We ran DFT-PBE on PtPdSi2 (P21/m) (-3% biaxial strain in the (001) plane) and found that its density of states within about 0.2 eV of the Fermi level is 0.259 states/eV per atom.

When SrNi2Ag3 (P6/mmm) (+1% biaxial strain in the (0001) plane) is calculated with DFT-r2SCAN (remark: doubtful), the density of states within about 0.2 eV of the Fermi level is 0.515 states/eV per atom.

When In₂Ni₃S₂ shandite (+3% [0001] uniaxial strain, lateral dimensions fixed) is calculated with DFT-PBEsol, the density of states within about 0.2 eV of the Fermi level is 0.536 states/eV per atom.

When GdB₆ (Pm3̄m) is calculated with DFT-PBE (remark: doubtful), the density of states within about 0.2 eV of the Fermi level is 0.283 states/eV per atom and the spin polarisation near the Fermi level is -68.07 %.

We ran DFT-PBE on PtIrReV (Pmm2) (biaxially strained by -4.5% in the (001) plane) and found that its density of states within about 0.2 eV of the Fermi level is 0.595 states/eV per atom, its mean Fermi velocity is 4.295 10⁵ m/s, its energy relative to the unstrained cell is 134.8 meV/atom and its mean in-plane stress, positive in tension is -35.54 GPa.

We ran DFT-PBE on ordered GaP₀.₅Sb₀.₅ (R3m) (constrained to the In₂PSb lattice) and found that its density of states within about 0.2 eV of the Fermi level is 0.114 states/eV per atom.

When NiPtCoFe (Pmmm) (uniaxial [010] strain of -0.75%) is calculated with RPBE, the density of states within about 0.2 eV of the Fermi level is 0.669 states/eV per atom, the spin polarisation near the Fermi level is -42.70 % and the largest spin moment on one atom is 2.891 μB.

When Ru₃Cr₃P₂ (Pm) (+2% biaxial (010) strain at constant perpendicular cell length) is calculated with DFT-PBEsol, the density of states within about 0.2 eV of the Fermi level is 0.907 states/eV per atom and the mean in-plane stress, positive in tension is 11.24 GPa.

We ran optB88-vdW on Ni4GeSi3 (Pm) and found that its density of states within about 0.2 eV of the Fermi level is 0.307 states/eV per atom.

We ran DFT-PBEsol on Ta2WCN2 (Amm2) and found that its density of states within about 0.2 eV of the Fermi level is 0.058 states/eV per atom.

When LaFeNi4 (alloy, P6/mmm) is measured, the ordered moment is 2.11 μB (for Fe, 20 K, neutron powder diffraction). We ran RPBE on LaFeNi4 (P-6m2) and found that its density of states within about 0.2 eV of the Fermi level is 0.968 states/eV per atom, its spin polarisation near the Fermi level is -59.55 % and its largest spin moment on one atom is 2.595 μB.

We ran rev-vdW-DF2 on ReMoS₂Te₂ (P6̄m2) (at p = 4.5 GPa) and found that its density of states within about 0.2 eV of the Fermi level is 0.362 states/eV per atom.

When Ti₂ZrHf₂N₅ (I4/mmm) is calculated with DFT (LDA), the density of states within about 0.2 eV of the Fermi level is 0.387 states/eV per atom.

When LiKBr₃ (R3̄c) is calculated with vdW-DF-cx, the density of states within about 0.2 eV of the Fermi level is 1.107 states/eV per atom.

When Sn₂CuAu (P3̄m1) (uniaxial [0001] strain of +2.4%) is calculated with PBEsol+SOC, the density of states within about 0.2 eV of the Fermi level is 0.326 states/eV per atom and the mean Fermi velocity is 11.10 10⁵ m/s.

When Nb₂PbSrO₆ (P4/mmm) is calculated with DFT-PBEsol, the density of states within about 0.2 eV of the Fermi level is 0.324 states/eV per atom.

We ran DFT (LDA) on InBiO₂Te (I4mm) (constrained to the BiInO₂Se lattice) and found that its density of states within about 0.2 eV of the Fermi level is 0.178 states/eV per atom.

When L21 AlRu₂Ta is calculated with DFT-PBE (remark: doubtful), the density of states within about 0.2 eV of the Fermi level is 0.033 states/eV per atom.

We ran DFT-r2SCAN on Ta2Al3 (P4/m) (on the lattice of Ta2Ga3) and found that its density of states within about 0.2 eV of the Fermi level is 0.391 states/eV per atom.

We ran DFT-PBE on WSiC2 (P63mc) (on the lattice of TiSiC2) and found that its density of states within about 0.2 eV of the Fermi level is 0.311 states/eV per atom.

When CoZrSi₂ (P4/mmm) is calculated with DFT (LDA), the density of states within about 0.2 eV of the Fermi level is 0.640 states/eV per atom and the mean Fermi velocity is 3.890 10⁵ m/s.

When alpha-BiLi (at p = 1 GPa) is calculated with DFT-r2SCAN (remark: doubtful), the density of states within about 0.2 eV of the Fermi level is 0.304 states/eV per atom.

We ran DFT-PBEsol on NbRuB (P-62m) and found that its density of states within about 0.2 eV of the Fermi level is 0.635 states/eV per atom.

When hcp Nb (P6₃/mmc) is calculated with DFT-PBE, the density of states within about 0.2 eV of the Fermi level is 1.411 states/eV per atom.

When CaCuOSe (Pmmm) (on the lattice of CaCuOS) is calculated with DFT-PBE (remark: doubtful), the density of states within about 0.2 eV of the Fermi level is 0.258 states/eV per atom.

We ran DFT-PBEsol on TaNbSe5 (Pm) and found that its density of states within about 0.2 eV of the Fermi level is 0.611 states/eV per atom.

When WTa₃C₄ (C2/m) (biaxially strained by +3% in the (001) plane) is calculated with DFT-PBE, the density of states within about 0.2 eV of the Fermi level is 0.387 states/eV per atom, the energy relative to the unstrained cell is 38.95 meV/atom and the mean in-plane stress, positive in tension is 18.36 GPa.

When Pd (Fm-3m) is calculated with AM05, the density of states within about 0.2 eV of the Fermi level is 2.187 states/eV per atom and the mean Fermi velocity is 2.859 10⁵ m/s.

When a 2D form of NbSSe (in-plane εxx = εyy = +1.5%) is calculated with GFN1-xTB (tight binding), the density of states within about 0.2 eV of the Fermi level is 1.561 states/eV per atom, the energy relative to the unstrained cell is 3.504 meV/atom and the mean in-plane stress, positive in tension is 1.022 N/m.

When LuPtIn2 (P4/mmm) is calculated with DFT-PBE, the density of states within about 0.2 eV of the Fermi level is 0.531 states/eV per atom and the mean Fermi velocity is 7.022 10⁵ m/s.

We ran DFT-PBEsol on ordered Ta₀.₅Nb₀.₅As (R3̄m) and found that its density of states within about 0.2 eV of the Fermi level is 0.835 states/eV per atom and its mean Fermi velocity is 5.001 10⁵ m/s.

We ran WC on WTaN₂ (P3m1) (uniaxial [0001] strain of -2%) and found that its density of states within about 0.2 eV of the Fermi level is 0.682 states/eV per atom and its mean Fermi velocity is 3.019 10⁵ m/s.